First-principles data

Within r2SCAN, Fe1 O6 Sr2 W1 [Fm-3m] is found to have a N(E) within ~0.2 eV of EF of 0.181 states/eV per atom, a spin polarization near the Fermi level of -100 % and a maximum local spin moment of 3.839 μ_B. In experiments on Fe1 O6 Sr2 W1 (P21/c), the ordered moment is 3.86 μB (for Fe, 10 K, neutron powder diffraction). Within HSE03, Ag1 Ge2 Ti1 [P4/nmm] (lattice parameters set to HfAgGe2 values) is found to have a N(E) within ~0.2 eV of EF of 0.492 states/eV per atom. Within PBEsol, Fe3 Ga4 Ru1 [P4/mmm] is found to have a N(E) within ~0.2 eV of EF of 1.017 states/eV per atom, a spin polarization near the Fermi level of -60.65 %, a shear modulus (VRH average) of 92.61 GPa, a Young's modulus (Voigt–Reuss–Hill average) of 240.6 GPa, an elastic stiffness c11 of 270.8 GPa and an elastic stiffness c12 of 150.0 GPa. Within BEEF-vdW, Ir4Ru5Ni [P4/mmm] is found to have a N(E) within ~0.2 eV of EF of 1.099 states/eV per atom. Sc3Ni2Hg [P4/mmm] was studied in PBEsol, where its N(E) within ~0.2 eV of EF equals 0.687 states/eV per atom, its shear modulus (VRH average) equals 45.07 GPa, its Young's modulus (Voigt–Reuss–Hill average) equals 118.5 GPa, its elastic stiffness c11 equals 172.7 GPa, its elastic stiffness c12 equals 65.17 GPa and its elastic stiffness c13 equals 84.27 GPa. NbCr2InB4 [Pmmm] was studied in r2SCAN+rVV10, where its N(E) within ~0.2 eV of EF equals 0.464 states/eV per atom. Within HSE06, As2 Ba1 In4 [C2/m] is found to have a N(E) within ~0.2 eV of EF of 0.340 states/eV per atom. tetragonal SrRuO3 [I4/mcm] was studied in BEEF-vdW, where its N(E) within ~0.2 eV of EF equals 0.371 states/eV per atom, its spin polarization near the Fermi level equals -59.55 % and its maximum local spin moment equals 1.411 μ_B. As measured, SrRuO3 (perovskite, Pnma) has an ordered moment of 1.4 μB (for Ru, neutron diffraction). C4 Hf2 Mo1 Si1 [P3m1] was studied in HSE06, where its N(E) within ~0.2 eV of EF equals 0.212 states/eV per atom. Within r2SCAN, Hf2 Pt3 Ru3 [Pmmm] (lattice parameters set to Hf2Pt3Ni3 values) is found to have a N(E) within ~0.2 eV of EF of 0.752 states/eV per atom. Within rev-vdW-DF2, Ag3 W1 [Pm-3m] is found to have a N(E) within ~0.2 eV of EF of 2.122 states/eV per atom and an average band velocity magnitude at EF of 1.811 10⁵ m/s. ordered In0.8Ga0.2Sb [R-3m] was studied in BLYP, where its N(E) within ~0.2 eV of EF equals 0.606 states/eV per atom. Cu1 Ir1 Mg1 Zn1 [Pmmm] was studied in LDA (VWN), where its N(E) within ~0.2 eV of EF equals 0.285 states/eV per atom and its average band velocity magnitude at EF equals 6.793 10⁵ m/s. Co3 Ge1 Si2 Ti3 [P-6] (uniaxial strain ∥ [0001]: +1.5%) was studied in LDA, where its N(E) within ~0.2 eV of EF equals 0.735 states/eV per atom. Within r2SCAN, Ir1 Ni2 Pt1 W2 [P4mm] (remark: doubtful) is found to have a N(E) within ~0.2 eV of EF of 0.879 states/eV per atom. Au4 Ca2 Ga1 Ge3 [P-4m2] (uniaxial strain ∥ [001]: -0.5%) was studied in LDA, where its N(E) within ~0.2 eV of EF equals 0.422 states/eV per atom. Al6 Co3 Ni1 [Amm2] (lattice parameters set to Ru3NiAl6 values) was studied in HSE06, where its N(E) within ~0.2 eV of EF equals 0.136 states/eV per atom, its spin polarization near the Fermi level equals 37.40 % and its maximum local spin moment equals 1.522 μ_B. Hg2 Mn2 S3 Te1 [Pmmm] was studied in PBEsol (remark: not the ground state), where its N(E) within ~0.2 eV of EF equals 0.276 states/eV per atom, its spin polarization near the Fermi level equals 39.07 % and its maximum local spin moment equals 4.369 μ_B. Hg2 S4 Te1 Zn3 [Imm2] (biaxially strained by -1.6% in the (001) plane) was studied in optB88-vdW, where its N(E) within ~0.2 eV of EF equals 0.032 states/eV per atom. Nb6 Ta1 Zr1 [Amm2] (shear strain of +1.2% between the [001] and [010] directions) was studied in PBEsol, where its N(E) within ~0.2 eV of EF equals 1.561 states/eV per atom, its strain energy per atom equals 0.080 meV atom⁻¹ and its τ equals 0.154 GPa. Within OFR2, Ge3Si3C4 [Imm2] is found to have a N(E) within ~0.2 eV of EF of 0.126 states/eV per atom. B1 N3 Zr4 [Pm-3m] (pressure: 2 GPa) was studied in r2SCAN, where its N(E) within ~0.2 eV of EF equals 0.298 states/eV per atom. Ge1 Mo3 Si5 [I4mm] was studied in optPBE-vdW, where its N(E) within ~0.2 eV of EF equals 0.098 states/eV per atom. Ti7Te [Fm-3m] (at 3 GPa) was studied in PBEsol, where its N(E) within ~0.2 eV of EF equals 1.298 states/eV per atom.